Computed values

1. α-Ti (P6_3/mmc): CHGNet 0.3.0 (machine-learned potential) isotropic shear modulus μ (Hill approximation) 9.17 GPa, aggregate Young's modulus Y (VRH) 26.53 GPa, second-order elastic constant C11 99.75 GPa, second-order elastic constant C12 80.41 GPa, second-order elastic constant C13 73.46 GPa, second-order elastic constant C33 87.86 GPa; vs experiment: shear modulus 44 GPa (hexagonal), Young's modulus 120 GPa (typical value), C11 162.4 GPa (single crystal, 300 K), C12 90 GPa (experimental value quoted from Landolt-Börnstein), C13 69 GPa (hcp alpha, single crystal, ultrasonic), C33 181 GPa (hcp alpha, single crystal, ultrasonic)
2. Al6N3PAs2 (Cm): PET-OMAD-S (machine-learned potential) isotropic shear modulus μ (Hill approximation) 50.24 GPa, aggregate Young's modulus Y (VRH) 131.0 GPa
3. IrCoNiAl3 (P3m1): PET-OMat-S (machine-learned potential) isotropic shear modulus μ (Hill approximation) 52.90 GPa, aggregate Young's modulus Y (VRH) 144.4 GPa, second-order elastic constant C11 299.6 GPa, second-order elastic constant C12 131.3 GPa, second-order elastic constant C13 99.68 GPa, second-order elastic constant C33 345.3 GPa
4. K2TaAsO6 (Fm-3m): MACE-MPA-0 (machine-learned potential) isotropic shear modulus μ (Hill approximation) 122.7 GPa, aggregate Young's modulus Y (VRH) 293.4 GPa, Poisson's ratio (Hill) 0.196, longitudinal sound velocity vl (polycrystalline) 7.340 km/s, polycrystalline shear wave velocity 4.513 km/s, ΘD (elastic) 650.2 K